Simulation summary

Within r2SCAN, Ca2Au in Cmce, No. 64 (+0.5% strain applied along the [100] axis) is found to have an average volume per atom of 34.0 Å³/atom. Within LDA, PbCdSnS3 in P3m1, No. 156 (-1.5% (0001) biaxial strain) is found to have an average volume per atom of 22.0 Å³/atom. Within MACE-MPA-0 (machine-learned potential), Mn2SnS4 in Cmmm, No. 65 is found to have an average volume per atom of 20.3 Å³/atom. Within PET-OMat-S (machine-learned potential), ordered Cs0.5Rb0.5CaAs in P4mm, No. 99 is found to have an average volume per atom of 37.0 Å³/atom. VNi2Zn in P4/mmm, No. 123 was studied in PBEsol, where its average volume per atom equals 11.5 Å³/atom. LaAlSe2 in Pmn2_1, No. 31 was studied in PBEsol, where its average volume per atom equals 23.4 Å³/atom. Within HSE06, CaZnAl in P-62m is found to have an average volume per atom of 21.8 Å³/atom. Within r2SCAN, CdVO3 in Cmcm is found to have an average volume per atom of 16.2 Å³/atom. Measurements on CdVO3 (Pnma) find a volume of 13.39 Å³/atom (diffraction). ZrAuZnSn in Pmmm, No. 47 was studied in MS1, where its average volume per atom equals 18.6 Å³/atom. Within HISS, Pt5Tl in Cmmm, No. 65 is found to have an average volume per atom of 16.0 Å³/atom. Ba2SiO4 in I4/mmm, No. 139 was studied in CHGNet 0.3.0 (machine-learned potential), where its average volume per atom equals 14.6 Å³/atom. Experiment gives Ba2SiO4 (Pnma) a volume of 15.84 Å³/atom (diffraction). Within MACE-MPA-0 (machine-learned potential), Au2TiSe3 in Imm2, No. 44 is found to have an average volume per atom of 25.8 Å³/atom. ZrNbSe4 in I-4m2 (-0.5% uniaxial strain along [001]) was studied in r2SCAN, where its average volume per atom equals 24.1 Å³/atom. Within PET-OMAD-S (machine-learned potential), ordered Sc0.5Al0.5N in Pmmn, No. 59 is found to have an average volume per atom of 9.8 Å³/atom. ordered PbGe0.25Sn0.75 in P-43m, No. 215 was studied in r2SCAN+rVV10, where its average volume per atom equals 36.3 Å³/atom. Within LDA, ordered Cs0.5K0.5Li2As0.5P0.5 in Pmm2, No. 25 is found to have an average volume per atom of 22.8 Å³/atom. Within PET-OMat-S+D3(BJ) (machine-learned potential), ordered ZnSn0.75Ge0.25N2 in P1, No. 1 (10 GPa) is found to have an average volume per atom of 12.3 Å³/atom. Sc3WZn2 in P4/mmm was studied in PET-OMat-S (machine-learned potential), where its average volume per atom equals 18.8 Å³/atom. Within PET-MAD-S 1.6 (machine-learned potential), Nb4AuSiC2 in P-6m2, No. 187 is found to have an average volume per atom of 14.4 Å³/atom. Within GFN1-xTB (tight binding), TiNbSe4 in P2/m, No. 10 (-1% (001) biaxial strain) (remark: doubtful: it relaxed to a cell whose proportions differ from the given one's by over 8%) is found to have an average volume per atom of 17.3 Å³/atom. Within PBEsol, Li2NbAsO6 in R-3, No. 148 is found to have an average volume per atom of 9.6 Å³/atom. Sr2AsI in R-3m, No. 166 was studied in HSE06, where its average volume per atom equals 36.3 Å³/atom. Within SevenNet-0 (machine-learned potential), CuPtF6 in R-3 (-1% uniaxial strain along [0001]) is found to have an average volume per atom of 13.0 Å³/atom. Experimentally, unstrained CuPtF6 (P-1) has a volume of 12.28 Å³/atom (diffraction). Within GFN1-xTB (tight binding), zincblende Si0.5Ge0.5 in F-43m, No. 216 (-1.2% (110) biaxial strain) is found to have an average volume per atom of 22.8 Å³/atom.